Calculated properties

formula & symmetry & case & method & remark & result & experiment \\
\hline
Ba3SSe2 & Immm & +4.5% shear strain between [001] and [100] & vdW-DF-C09 & - & hole mass (harmonic mean over directions) 0.477 m_e & - \\
Mg$_3$Pt$_2$Sn$_4$ & C2/m, No. 12 & - & r2SCAN & - & mean distance from the Sn site to its 10 nearest neighbours 3.056 Å & - \\
RbAlP & C2/m, No. 12 & +0.8% uniaxial deformation along [010] & HSE06 & - & calculated band gap 1.17 eV & - \\
Ba$_2$HfS$_4$ & Pbam, No. 55 & - & r2SCAN & - & calculated smallest direct gap 1.855 eV & - \\
Ti2TaMoRh2 & P4mm & - & PBEsol & - & density of states within about 0.2 eV of the Fermi level 0.981 states/eV per atom & - \\
Mg3Cu3Sb4 & P-43m & - & r2SCAN & - & volume 24.2 Å³/atom & - \\
beta-dimolybdenum nitride & - & [110], [001] shear strain component = +3.6% & LDA & - & density of states within about 0.2 eV of the Fermi level 0.705 states/eV per atom & - \\
KHf$_2$Cl$_6$ & P$\bar{3}$1m, No. 162 & - & LDA & without LO-TO splitting & top optical phonon 306 cm-1 & - \\
CoAu7 & I4/mmm & - & BEEF-vdW & - & density of states within about 0.4 eV of the Fermi level 0.515 states/eV per atom; largest spin moment on one atom 1.866 μB & - \\
BaBi$_2$PdO$_5$ & P4/mbm, No. 127 & - & PBEsol & - & onset of strong absorption (10 per μm) 1.647 eV; reflectance at 589 nm 32.17 %; refractive index at 589 nm 3.062; extinction coefficient at 589 nm 1.247; refractive index at 193 nm 1.720; extinction coefficient at 193 nm 1.583 & - \\
C6H4BrNO & P21 & at 3 GPa & rVV10 & without LO-TO splitting & top optical phonon 3182 cm-1 & - \\
ilmenite-type zinc metasilicate & - & (10$\bar{1}$0) biaxial strain, ε = +1% & HSE12 & - & calculated smallest direct gap 6.473 eV & - \\
C15 PuRu$_2$ & - & - & PET-OMat-S (machine-learned potential) & without LO-TO splitting & top optical phonon 258 cm-1 & - \\
CrSi2 & P4/mmm & - & MVS & not the ground state & net moment 0.61 μB/atom & - \\
Ca$_2$Cd$_3$Cu$_2$ & C2/m, No. 12 & (001) biaxial strain, ε = -0.8% & r2SCAN & - & density of states within about 0.2 eV of the Fermi level 0.422 states/eV per atom; energy relative to the unstrained cell 0.713 meV/atom; mean in-plane stress, positive in tension -0.618 GPa & - \\
TiNb2MoO6 & R3 & on the lattice of TiV2MoO6 & HSE06 & - & net moment 0.20 μB/atom & - \\
WCu3 & Fm-3m & -2.4% biaxial strain in the (001) plane & PBEsol & - & volume 12.5 Å³/atom & - \\
Zr2OsCo & R-3m & +1.5% biaxial strain in the (110) plane & PBEsol & not the ground state & lattice constant c 11.04 Å; density 10.71 g/cm³; mean distance to the nearest neighbour 2.756 Å; shortest distance from Os to its first shell of neighbours 2.765 Å; longest distance from Os to its first shell of neighbours 2.816 Å; strain normal to the (110) plane -1.544 % & - \\
MnV5B8 & C2 & -0.5% biaxial strain in the (100) plane & PBEsol & - & lattice constant a 4.196 Å; lattice constant b 13.00 Å; lattice constant c 4.170 Å; density 5.782 g/cm³; mean distance to the nearest neighbour 1.931 Å; shortest distance from B to its first shell of neighbours 1.720 Å & - \\
GaBiS$_2$ & C2/c, No. 15 & - & HSE06 & doubtful: it includes the strain energy of another functional's geometry & energy of formation -0.46 eV/atom & - \\
Ag$_2$FeSnS$_4$ & Fmm2, No. 42 & - & rSCAN & doubtful: it includes the strain energy of another functional's geometry & energy of formation -0.37 eV/atom & Ag2FeSnS4 (phase not stated): formation enthalpy = -322.1 kJ/mol (298 K, EMF) \\
TaW$_2$SnS$_8$ & P3m1, No. 156 & - & rev-vdW-DF2 & - & energy of formation -0.77 eV/atom & - \\
Cd$_2$SnS$_2$Te & P$\bar{3}$m1, No. 164 & same cell size and shape as Pb$_2$SnS$_2$Te & HSE06 & - & calculated band gap 0.30 eV & - \\
LaNiAl & C2/m & +3.38% shear strain between [010] and [100] & PBEsol+DMFT & - & largest lasting moment of a d shell in the paramagnet 0.027 μB; largest instantaneous moment of a d shell 0.990 μB; mass enhancement of the quasiparticles 1.091 & - \\
AgNCO & Pm & Pm order with 100% unlike pairs & SevenNet-l3i5 (machine-learned potential) & doubtful: it includes the strain energy of another functional's geometry & energy relative to the P21/m order 71.10 meV/atom & - \\
ordered AuNbSe$_{0.5}$S$_{2.5}$ & Cm, No. 8 & - & PBEsol & - & volume 18.2 Å³/atom & - \\
Ga$_3$AlBSb$_5$ & R3m, No. 160 & (0001) biaxial strain, ε = +2% & HSE06 & - & density of states within about 0.2 eV of the Fermi level 0.034 states/eV per atom; energy relative to the unstrained cell 8.357 meV/atom; mean in-plane stress, positive in tension 2.414 GPa & - \\
C$_{18}$H$_{19}$Cl$_2$FeN$_6$O$_3$S$_2$ & Cc, No. 9 & - & rVV10 & - & volume 10.9 Å³/atom & volume = 11.01 Å³/atom (110 K, diffraction) \\
Ba2FeTaO6 & P4/mmm & -0.8% biaxial strain in the (001) plane & GAM & not the ground state & net moment 0.46 μB/atom & - \\
Co6Mg3Al2Si & Immm & at 1.5 GPa & r2SCAN & - & volume 11.7 Å³/atom & - \\
SbNO$_2$F$_6$ & Cmmm, No. 65 & pressure: 4 GPa & HSE06+D3 & - & calculated band gap 6.11 eV & - \\
BaSrHgGe & F-43m & - & PBEsol & - & volume 30.9 Å³/atom & - \\